Task: estimate the DFT (PBEsol) result for the Sr2Ni2As2N(010) surface (space group C2/m) (7.9 Å film).
Answer: computed band gap E_g 0.00 eV

Task: estimate the HISS result for HfZr2CoNi2Al3 (space group Amm2).
Answer: computed band gap E_g 0.00 eV

Q: What does DFT (PBEsol) give for BaMgS2 (space group Pmmn)?
A: The computed band gap E_g is 2.18 eV.

Q: What does HSE06 hybrid DFT give for the TiTa2C2(110) surface (space group C2/c) (8.8 Å film)?
A: The computed band gap E_g is 0.00 eV.

Task: estimate the optB88-vdW result for the Mg4Zn3(0001) surface (space group P63/m) (6.9 Å film).
Answer: computed band gap E_g 0.00 eV

Q: What does HSEsol give for the NbV4W5(110) surface (space group P4/mmm) (8.7 Å film)?
A: The computed band gap E_g is 0.00 eV.

Task: estimate the HSE06 hybrid DFT result for Li6AsPS2Se6 (space group Cm).
Answer: computed band gap E_g 2.61 eV

Task: estimate the mBEEF result for Sr2InSn (space group Fm-3m).
Answer: computed band gap E_g 0.00 eV

Q: What does r2SCAN meta-GGA give for the AgZnGa(110) surface (space group I4mm) (12.2 Å film)?
A: The computed band gap E_g is 0.00 eV.

Task: estimate the HISS+SOC result for the Mg2LaZn4(100) surface (space group I4/mmm) (3.5 Å film).
Answer: computed band gap E_g 0.00 eV

Task: estimate the HSE06 hybrid DFT result for TaV2Ge6 (space group C222).
Answer: computed band gap E_g 0.00 eV

Task: estimate the PBEsol+SOC result for the Fe7Ir(100) surface (space group I4/mmm) (4.0 Å film).
Answer: computed band gap E_g 0.00 eV

Task: estimate the DFT-LDA result for Ta2Mo (space group P4/nmm).
Answer: computed band gap E_g 0.00 eV

Task: estimate the HSE06 hybrid DFT result for the YWN3(010) surface (space group Pmc21) (11.8 Å film).
Answer: computed band gap E_g 2.33 eV

Q: What does DFT (PBEsol) give for Zr3Co2Cu (space group P4/mmm)?
A: The computed band gap E_g is 0.00 eV.

Task: estimate the HISS result for the CdSn3Se4(10-10) surface (space group R-3m) (6.0 Å film).
Answer: computed band gap E_g 0.33 eV

Task: estimate the HISS result for V8Ir (space group I4/mmm).
Answer: computed band gap E_g 0.00 eV

Task: estimate the HSE12s result for Pt2NiCu3 (space group C2/m).
Answer: computed band gap E_g 0.00 eV

Q: What does r²SCAN+SOC give for Ti5WZn2 (space group I4/mmm)?
A: The computed band gap E_g is 0.00 eV.

Q: What does r2SCAN meta-GGA give for Cr9CoIr2 (space group Immm) (remark: doubtful: it relaxed to a cell whose proportions differ from the given one's by over 8%)?
A: The computed band gap E_g is 0.00 eV.

Task: estimate the HISS result for the (100) surface of AgPS (space group Pnma) (17.7 Å film).
Answer: computed band gap E_g 1.14 eV

Task: estimate the DD-PBE0 result for FrNaS (space group Cmcm).
Answer: computed band gap E_g 2.80 eV

Q: What does DFT (PBEsol) give for InAu2Sb (space group R-3m)?
A: The computed band gap E_g is 0.00 eV.

Task: estimate the HISS result for a sheet of SnHgSe2 (space group R3m) (1 layer).
Answer: computed band gap E_g 0.98 eV

Q: What does HSEsol give for BaSr2Ag3O6 (space group C2/m)?
A: The computed band gap E_g is 0.00 eV.

Q: What does DFT-LDA give for the (010) surface of Rb2TiF5 (space group Immm) (15.8 Å film)?
A: The computed band gap E_g is 0.00 eV.

Task: estimate the HISS result for a (001) film of HfZrCuSi4 (about 7 Å thick (on the ordered crystal's own axes), with Ag for the outermost Cu).
Answer: computed band gap E_g 0.00 eV

Task: estimate the HISS result for RuPt2 (space group I4/mmm).
Answer: computed band gap E_g 0.00 eV

Task: estimate the DFT (PBEsol) result for the KRh2P2(100) surface (space group I4/mmm) (5.8 Å film).
Answer: computed band gap E_g 0.00 eV

Q: What does HSE06+D3 give for silicon phosphide (SiP) (space group R3m)?
A: The computed band gap E_g is 1.07 eV.
Experiment gives SiP (Cmc21) a band gap of 1.71 eV.

Q: What does HSE06 hybrid DFT give for a sheet of Tl2HfSe3 (space group P21/m) (2 layers)?
A: The computed band gap E_g is 1.19 eV.

Task: estimate the HISS+SOC result for Rh2Pd (space group P-3m1).
Answer: computed band gap E_g 0.00 eV